At the revPBE level, tetragonal KHF2 shows a V/N of 15.3 Å^3/atom. In experiments on it, the volume is 13.68 Å³/atom (diffraction).
At the LDA level, CaF2-type PtGa2 shows a V/N of 16.9 Å^3/atom. When it is measured, the volume is 17.21 Å³/atom (diffraction).